According to r2SCAN meta-GGA, Mo4Sb2O17 [P-1] has a bulk modulus of 58 GPa. According to PBEsol against the same structure relaxed again, PtTe [P6_3/mmc] (compare: structure) has an energy in PBEsol above the lower structure in its try's report of 131 meV per atom. At the HSE06 hybrid DFT level, Hf5Pt2Cu3In3Sn2 [Cm] shows a calculated least direct gap of 0.62 eV and a calculated band gap with spin-orbit coupling of 0.36 eV. According to r2SCAN meta-GGA, VFeB6 [P6_3/mmc] has a magnetic moment of 0.0 μB/atom. According to DD-r2SCANH with spin-orbit coupling, spinel HgIn2S4 has an excess of the least direct gap over the band gap by DD-r2SCANH of 0.24 eV. At the r2SCAN+rVV10 level, TbEr3Br6 [P2/m] shows a shear modulus of 10 GPa and a Young's modulus of 26 GPa. According to HSE06 hybrid DFT, Y7H2O7F5 [P-1] has a calculated band gap of 5.1 eV. According to r2SCANh, Ca16AuTi15O48 [P1] has a volume of 11 Å³/atom. According to r2SCAN meta-GGA, Na3Y4AgSe2S6 [R-3m] has a magnetic moment of 0.0 μB/atom. According to r2SCAN meta-GGA, Pd3In2P [Cmcm] has a density of 8.95 g/cm³, an energy above competing phases of 22 meV/atom, a cohesive energy of 3.95 eV/atom and a states at Fermi level of 0.37 per eV per atom. At the r2SCAN+rVV10 level, the Ba2GeSi(001) surface [Amm2] shows a surface energy of 0.4 J/m2. According to r2SCAN meta-GGA, the Y3InN(211) surface [Pm-3m] has a work function of 2.9 eV. At the HSEsol level, BiCuW2O8 [P2/c] shows a calculated band gap of 2.2 eV. In experiments on BiCuW2O8 (P1), the band gap is 1.8 eV (powder, UV-visible absorption). According to r2SCAN meta-GGA, Re6C2N [Cmcm] has a shear modulus of 262 GPa and a Young's modulus of 651 GPa. According to HSE06 hybrid DFT, CsBaSiTe3 [C2/m] has a calculated band gap of 2.7 eV. At the HSE06 hybrid DFT level, Rb2PaTaO6 [Imma] shows a calculated least direct gap of 4.38 eV and a calculated band gap with spin-orbit coupling of 4.03 eV. According to r2SCAN meta-GGA, ZrRu3C [Pm-3m] has a shear modulus of 167 GPa and a Young's modulus of 417 GPa. At the r2SCAN+rVV10 level, NaNO3 [R-3] shows a volume of 12 Å³/atom. As measured, NaNO3 (R-3c) has a volume of 12.48 Å³/atom (293 K, diffraction). At the r2SCAN meta-GGA level, LiY9W4O24 [P-1] shows a bulk modulus of 138 GPa. At the HSE06 hybrid DFT level, Si7C7H9 [C2/m] shows a calculated band gap of 4.0 eV. According to r2SCAN+U, MoO(AsO4) [P4/n] has a density of 4.85 g/cm³ and an energy above competing phases of -22 meV/atom. At the r2SCAN+rVV10 level, Cs4Cu21Au15 [P-3m1] shows a density of 8.49 g/cm³, an energy above competing phases of 116 meV/atom, a cohesive energy of 3.68 eV/atom and a states at Fermi level of 0.40 per eV per atom. According to DFT (PBEsol), KBa12Sr3Ir8Ta8O48 [F-43m] has a formation energy of -2.5 eV/atom. At the HSE06 hybrid DFT level, Ac2BeO4 [P2_1/c] shows a formation energy of -3.2 eV/atom. According to r2SCAN+rVV10, Cs8BaNi5Te10 [Cm] has a volume of 36 Å³/atom. According to r2SCAN meta-GGA, Sc4SeS2 [R-3m] has a shear modulus of 47 GPa and a Young's modulus of 119 GPa. At the HSE06 hybrid DFT level, CsLaTh2O6 [C2/m] shows a magnetic moment of 0.0 μB/atom. According to r2SCAN meta-GGA, ScZrHgB3 [P-3m1] has a formation energy of -0.8 eV/atom. According to r2SCAN+rVV10, LiAl6Sb6Br [Pmn21] has a density of 4.04 g/cm³, an energy above competing phases of 48 meV/atom and a cohesive energy of 3.43 eV/atom. According to r2SCAN meta-GGA, kesterite Cu2ZnSiS4 [I-4] has a density of 4.04 g/cm³, an energy above competing phases of -18 meV/atom and a cohesive energy of 3.90 eV/atom. Experiment gives Cu2ZnSiS4 (α, orthorhombic) a density of 3.94 g/cm³ (experimental density). At the r2SCAN, harmonic level, wurtzite BAs shows a lowest optical phonon at Γ (negative if imaginary) by r2SCAN of 139 cm⁻¹, a highest phonon at Γ without the LO shift by r2SCAN of 708 cm⁻¹, a lowest phonon among the waves that double the cell (negative if imaginary) by r2SCAN of 111 cm⁻¹, a most imaginary phonon (negative, or 0 if there is none) by r2SCAN of 0 cm⁻¹, a top of the phonon spectrum by r2SCAN of 727 cm⁻¹ and a mean phonon frequency by r2SCAN of 439 cm⁻¹. Measurements on BAs (zinc blende, F-43m) find a highest zone-centre phonon of 697.7 cm⁻¹ (single crystal, Raman spectroscopy). According to r2SCAN+rVV10, In2HfSe3 [C2/m] has a density of 6.76 g/cm³, an energy above competing phases of 95 meV/atom and a cohesive energy of 4.24 eV/atom.